When Nb2O6Sn (C2/c) is measured, the volume is 12.87 Å³/atom (diffraction). With DFT-r2SCAN, we obtain for foordite (Nb2O6Sn) a mean atomic volume of 13.0 A^3/atom. With DFT-PBEsol, we obtain for ZrNbN2 in Pmma a mean atomic volume of 11.1 A^3/atom. With MACE-MPA-0 (machine-learned potential), we obtain for Ag2CaSi2 in I4/mmm a mean atomic volume of 19.6 A^3/atom. Calculations on AlFe2Zr2 in Immm (+1.5% uniaxial strain along [100]) with EAM (force field) yield a mean atomic volume of 16.7 A^3/atom. Calculations on Hf3SSe4Te in P3m1 (+1% uniaxial strain along [11-20]) with rVV10 yield a mean atomic volume of 26.3 A^3/atom. With MS-PBEl, we obtain for TaVGa2 in Amm2 (-0.8% biaxial strain in the (001) plane) a mean atomic volume of 15.2 A^3/atom. Calculations on Cl2FLu in C2/c with DFT-HSE06 yield a mean atomic volume of 19.8 A^3/atom. Experimentally, unstrained Al2O11Si4 (P-1) has a volume of 13.06 Å³/atom (diffraction). With HSE06+D3(BJ), we obtain for pyrophyllite dehydroxylate (Al2O11Si4) (-0.75% uniaxial strain along [010]) a mean atomic volume of 12.7 A^3/atom. Calculations on C2V2W in R-3m with vdW-DF3-opt1 yield a mean atomic volume of 10.6 A^3/atom. Experiment gives ZnS (F-43m) a volume of 19.84 Å³/atom (diffraction). With DFT-r2SCAN, we obtain for zinc-blende ZnS in F-43m a mean atomic volume of 19.5 A^3/atom. Calculations on Fe2NiPt3 in C2/m with DFT-r2SCAN yield a mean atomic volume of 13.7 A^3/atom. With rVV10, we obtain for Cu2C4N2H4IBr in P1 a mean atomic volume of 14.4 A^3/atom. Calculations on Ge3Se2Sn3Te4 in Cm (at 6 GPa) with r2SCAN+rVV10 yield a mean atomic volume of 25.0 A^3/atom. With MACE-MPA-0 (machine-learned potential), we obtain for Ca3GaO in Pm-3m (+0.8% biaxial strain in the (001) plane) a mean atomic volume of 22.4 A^3/atom. Calculations on Fe2Ga in I4/mcm with SevenNet-l3i5 (machine-learned potential) yield a mean atomic volume of 13.5 A^3/atom. Calculations on AgAl3Zr2 in R-3m with EAM (force field) yield a mean atomic volume of 18.6 A^3/atom. With r2SCAN+SOC, we obtain for CaLa2Se3 in P-3m1 a mean atomic volume of 27.8 A^3/atom. As measured, SnTi2 (P63/mmc) has a volume of 17.81 Å³/atom (diffraction). With r2SCAN+SOC, we obtain for SnTi2 in P63/mmc a mean atomic volume of 18.1 A^3/atom. With r2SCAN+SOC, we obtain for Al2In2NSb3 in P-4m2 a mean atomic volume of 26.5 A^3/atom. Calculations on Pb2SSe2Zn in P-3m1 with DFT (LDA) yield a mean atomic volume of 23.1 A^3/atom. Calculations on LiNa5O6 in R32 with DFT-PBEsol yield a mean atomic volume of 12.1 A^3/atom. Calculations on BrCl2I in P-1 (at 8 GPa) with rVV10 yield a mean atomic volume of 24.6 A^3/atom. With DFT-r2SCAN, we obtain for Mo2PtRu3W2 in Cmm2 a mean atomic volume of 14.8 A^3/atom. With DFT-r2SCAN, we obtain for FePdPt2 in P4/mmm (+1.5% uniaxial strain along [110]) a mean atomic volume of 14.7 A^3/atom. Calculations on Al2As5Ga2In in I-4m2 (-1.5% uniaxial strain along [110]) with DFT-r2SCAN yield a mean atomic volume of 23.8 A^3/atom. With HSEsol, we obtain for Cu2GaY2 in Cmmm a mean atomic volume of 19.6 A^3/atom. With PET-OMAD-S+D3(BJ) (machine-learned potential), we obtain for Cl4HgTi2 in C2/m (at 1 GPa) a mean atomic volume of 21.3 A^3/atom. Calculations on AlB2P3 in P3m1 (at 12 GPa) with DFT (LDA) yield a mean atomic volume of 12.8 A^3/atom. Calculations on ScSbO4 in Cmmm (-1% biaxial strain in the (010) plane) with MACE-MPA-0 (machine-learned potential) yield a mean atomic volume of 12.1 A^3/atom. With PET-OMat-S (machine-learned potential), we obtain for InIrMgZr in F-43m (+3% uniaxial strain along [110]) a mean atomic volume of 18.4 A^3/atom. Calculations on Ag2MgSe4Ti in I-4 with DFT (LDA) yield a mean atomic volume of 24.7 A^3/atom. Calculations on Ca2O5Sc2 in P4/mmm with BLYP yield a mean atomic volume of 14.2 A^3/atom.